Computed values

PET-OMat-S (machine-learned potential) run on Al6BaZr (P4/mmm) finished: V/N = 20.9 A^3/atom
PBE+D3(BJ) run on SbScSe2Te (R3m) finished: enthalpy of formation = -0.85 eV/atom
GGA-PBE run on PW (P-6m2) finished: V/N = 14.7 A^3/atom [observed: PW (Pnma): volume = 14.39 Å³/atom (diffraction)]
r2SCAN meta-GGA run on MgO3Sn2, free-standing 2D crystal, ε = +4% along the shortest lattice translation, zero transverse strain finished: conduction-band effective mass = 0.84 m_e
GGA-PBEsol run on beta-brass (CuZn) (Pm-3m) finished: density of electronic states g(E) within roughly 0.2 eV on either side of the Fermi level = 0.244 states/eV per atom, average v_F = 12.93 10⁵ m/s, elastic stiffness constant C12 = 132.2 GPa, elastic stiffness constant C44 = 98.19 GPa [observed: C12 = 109.7 GPa (298 K, adiabatic), C44 = 82.4 GPa (experiment)]
optB88-vdW run on h-BN, under +2.25% shear between [11-20] and [1-100] finished: E(ε) − E(0) = 4.874 meV per atom, shear stress σ_s = 7.674 GPa
GGA-PBE run on W2MoN3 (R32), R32 order with 58% unlike pairs finished: calculated band gap = 0.00 eV
PBE+D3(BJ) run on zinc-blende AgI, initial space group I-4m2 finished: one-third of the trace of the high-frequency dielectric tensor = 5.272 [observed: electronic permittivity = 4.9 (zincblende)]
GGA-PBE run on AsBaFZn (P4/nmm) finished: calculated direct band gap = 0.269 eV
GGA-PBEsol run on Hg3SbAs (Cmme), at 1.5 GPa finished: volumetric mass density = 10.65 g/cm3, nearest-neighbor distance averaged over all atoms = 2.800 Å, average nearest-neighbor distance at the 8-coordinate Hg site = 3.132 Å
HSEsol run on S4SnZr, free-standing 2D crystal finished: electron affinity χ = 6.23 eV
GGA-PBE run on zinc-blende Sn0.5Ge0.5, -1.5% biaxial strain parallel to (110) finished: density of electronic states g(E) within roughly 0.2 eV on either side of the Fermi level = 0.057 states/eV per atom, E(ε) − E(0) = 3.919 meV per atom, average in-plane stress (tensile positive) = -1.460 GPa
WC run on Ag2CuIn3Sn2 (Pm) (remark: doubtful: it includes the strain energy of another functional's geometry) finished: enthalpy of formation = 0.03 eV/atom
GGA-PBEsol run on Pb2AlTaO6 (Fm-3m) finished: frequency of the lowest Γ-point optical mode (negative values denote imaginary frequencies) = 23.31 cm⁻¹, one-third of the trace of the high-frequency dielectric tensor = 6.582, mean long-wavelength refractive index = 2.566, optical birefringence (extraordinary minus ordinary) = 0.000
RPBE run on Mo2ZrN3 (P-3m1) finished: density of electronic states g(E) within roughly 0.4 eV on either side of the Fermi level = 0.558 states/eV per atom
PBE+D3(BJ) run on ordered W0.5Mo0.5S2 (R3m), +1.2% biaxial strain parallel to (0001) finished: calculated band gap = 0.66 eV [observed: W0.5Mo0.5S2 (R3m): band gap = 2.2 eV (nanostructure, 1 layer, 295 K, scanning tunnelling spectroscopy)]